Calculated properties

Within r2SCAN, a neutral Br vacancy defect in MgRb2Cl2Br2 (I4/mmm) (calculated in a cell of 35 atoms) is found to have a maximum displacement of a host atom from its unrelaxed position of 0.082 Å. Zr4IrPt (P4/mcc) was studied in PBEsol, where its mean atomic volume equals 20 Å^3/atom. Within rev-vdW-DF2, the (100) surface of TaRhCoZn (I-4m2) (8.0 Å film) is found to have an average DOS within approximately ±0.2 eV of the Fermi level of 0.778 states/eV per atom. The (0001) surface of NbCo2Ni (R-3m) (12.3 Å film) was studied in vdW-DF2, where its average DOS within approximately ±0.2 eV of the Fermi level equals 0.947 states/eV per atom, its degree of spin polarisation around E_F equals -35.51 % and its largest local magnetic moment (spin contribution) equals 0.652 μ_B. Within GAM, macedonite (PTO) (remark: doubtful: it relaxed to a cell whose proportions differ from the given one's by over 8%) is found to have a calculated maximum bandgap in the neighbourhood of the Fermi energy of 2.054 eV and a calculated HOMO-LUMO gap of 2.054 eV. Bi2Ge3O9 (P6_3/m) was studied in DSH, where its calculated maximum bandgap in the neighbourhood of the Fermi energy equals 5.651 eV and its calculated HOMO-LUMO gap equals 5.651 eV. A neutral S vacancy defect in Bi2Te2S (P-1) (pure-element reservoirs, 30-atom supercell) was studied in HSE06 (remark: doubtful: it includes the strain energy of another functional's geometry), where its defect formation energy equals 1.2 eV. Within PET-OMat-S+D3(BJ) (machine-learned potential), Al substituting for Tl in Li2AgTlCl6 (R3) (1 in 4) is found to have a substitutional energy of -3.2 eV. Within PBEsol, rock-salt TmAs (Fm-3m) is found to have a mean atomic volume of 23 Å^3/atom. Experiment gives it a volume of 23.28 Å³/atom (diffraction). A neutral Br vacancy defect (site 1 of 3) in NbTeBr3 (P2/c) (pure-element reservoirs, 40-atom supercell) was studied in rVV10, where its defect formation energy equals 2.7 eV. Cu at the Nb position in A15 triniobium aluminide (Pm-3n) (substituted fraction x = 1/24) was studied in r2SCAN+SOC, where its average DOS within approximately ±0.4 eV of the Fermi level equals 0.982 states/eV per atom. Within PET-OMAD-S (machine-learned potential), Sc3Zn4Al2 intermetallic (C2/m) is found to have a mean atomic volume of 17 Å^3/atom. The (0001) surface of ScPd2In2 (P-3m1) (16.4 Å film) was studied in r2SCAN, where its E_surf equals 1.1 J/m2. Within PBEsol, a (11-20) slab of BaRhCu2 intermetallic (≈8-Å-thick layer with the outermost Cu substituted by Pd, indices in the ordered crystal's lattice basis) is found to have a mean nearest-neighbor separation of 2.609 Å, a z_max − z_min of the atomic positions of 6.753 Å and a nearest-neighbour distance from a substitution site to the rest of the slab of 2.512 Å. KGeF2Cl (P2_1/m) was studied in SevenNet-0+D3(BJ) (machine-learned potential), where its G_VRH equals 6.95 GPa, its Young's modulus (Voigt–Reuss–Hill average) equals 17.96 GPa, its ν_VRH equals 0.292, its polycrystalline longitudinal sound velocity equals 2.884 km/s, its aggregate shear-wave velocity V_S equals 1.564 km/s and its elastic-constant Debye temperature T_D equals 186.4 K. Within LDA, a (110)-oriented surface of rubidium sodium rhodium fluoride (Rb2NaRhF6) (Fm-3m) (6.0 Å slab) is found to have a calculated E_g^dir of 1.696 eV. Within LDA, Sb substituting for Se in Mo2SSeTe2 (P1) (1 in 6) (remark: doubtful: it includes the strain energy of another functional's geometry) is found to have a substitutional energy of 1.8 eV. A (100)-oriented surface of tantalum ruthenium rhodium germanide (TaRuRhGe) (I-4m2) (8.0 Å slab) was studied in r2SCAN, where its E_surf equals 2.5 J/m2. Within PBEsol+DMFT, lutetium manganese germanide (LuMn2Ge2) (I4/mmm) is found to have a largest long-lived d-shell local moment in the paramagnetic state of 2.114 μ_B and an instantaneous d-shell moment (maximum over sites) of 2.717 μ_B. indium bismuth telluride (In3BiTe4) (I4/mmm) was studied in LDA (remark: doubtful: it includes the strain energy of another functional's geometry), where its E_form equals -0.2 eV atom⁻¹. A (001)-oriented surface of VIr2Al8 intermetallic (Immm) (5.5 Å slab) was studied in PBEsol, where its E_surf equals 2.1 J/m2. Within LDA, a neutral B vacancy defect (site 1 of 2) in ordered In0.5Al0.5BN2 (Pm) (calculated in a cell of 32 atoms) (remark: doubtful: the moment doesn't fit the electron count, so bands are partly filled on this k-mesh) is found to have a cell spin magnetic moment of 2.817 μ_B and a largest local magnetic moment (spin contribution) of 0.582 μ_B. Within PBEsol, V2MnPd8 intermetallic (C2/m) (remark: doubtful) is found to have an E_form of -0.2 eV atom⁻¹. TaMnCo2 intermetallic (Fm-3m) was studied in PBEsol, where its elastic stiffness c12 equals 179.4 GPa, its elastic stiffness c44 equals 112.8 GPa, its largest local magnetic moment (spin contribution) equals 3.272 μ_B, its ν_VRH equals 0.324, its polycrystalline longitudinal sound velocity equals 5.378 km/s and its aggregate shear-wave velocity V_S equals 2.742 km/s.